Simulation summary

| Formula | Space group | Case | expt. | Theory | Remark | Result |
|---|---|---|---|---|---|---|
| rock-salt SrSe | - | - | zone-centre TO phonon 141 cm⁻¹ | PET-OMAD, harmonic, on a structure that the potential relaxed and DFT didn't | without LO-TO splitting | highest phonon wavenumber at q = 0 (without LO–TO splitting) 135 cm^-1 |
| TiOBr | Pmmn | - | a = 3.487, b = 3.787, c = 8.529 Å (diffraction, on the paper's own axes) | vdW-DF3-opt2 | - | cell parameter a 3.357 Å; b 4.020 Å; cell length c 7.894 Å |
| ZnO | - | - | bulk modulus 142.6 GPa (wurtzite) | RPBE | - | bulk elastic modulus 116 GPa |
| calcite-type MgCO3 | - | - | volume 9.31 Å³/atom (diffraction) | vdW-DF2 | - | average volume per atom 9.8 Å^3/atom |
| orthorhombic Ag2SO4 | Fddd | - | volume 13.40 Å³/atom (diffraction) | B3LYP | - | average volume per atom 14.8 Å^3/atom |
| post-perovskite CaPtO3 | - | - | - | RPBE | - | modulus of elasticity in shear (isotropic) 63.2 GPa; E (polycrystalline average) 163 GPa; Poisson coefficient ν in the isotropic approximation 0.291; elastic modulus C11 302 GPa; elastic modulus C12 70.5 GPa; elastic modulus C13 43.5 GPa |
| hexagonal Laves phase ScFe2 | P6_3/mmc | - | - | PBE0 | - | spin moment per Sc atom 0.84 Bohr magnetons; spin moment per Fe atom 2.98 Bohr magnetons |
| Li2In2SiS6 | Cc | - | - | BEEF-vdW | - | E_form -0.90 eV per atom |
| NaCl-type LiI | - | - | bulk modulus 17.3 GPa (ultrasonic) | revPBE | - | bulk elastic modulus 17 GPa |
| K2EuSiSe5 | P21/c | - | - | HSE06+D3 | - | E_form -1.29 eV per atom |
| chalcopyrite-type ZnSnP2 | - | - | - | vdW-DF2 | without LO-TO splitting | highest phonon wavenumber at q = 0 (without LO–TO splitting) 311 cm^-1 |
| Heusler Co2FeGe | Fm-3m | - | ordered moment 2.56 μB (for Fe, 5 K, powder neutron diffraction) | B3LYP | - | spin moment per Co atom 1.57 Bohr magnetons; spin moment per Fe atom 3.23 Bohr magnetons |
| RbOs2O6 | Fd-3m | - | - | revPBE | - | spin moment per Os atom 0.00 Bohr magnetons |
| TiFe | Pm-3m | - | a = 2.976 Å (superlattice lines not definitely detectable, X-ray diffraction) | vdW-DF3-opt2 | - | cell parameter a 2.929 Å |
| Tl2TeBr6 | P4/mnc | structure from r2SCAN with the rVV10 vdW correction | optical gap 2.06 eV (optical) | mBJ | - | calculated band gap 2.44 eV |
| B11 ZrAg | - | - | a = 3.468, c = 6.603 Å (diffraction) | r2SCAN+D3 | - | cell parameter a 3.458 Å; cell length c 6.567 Å |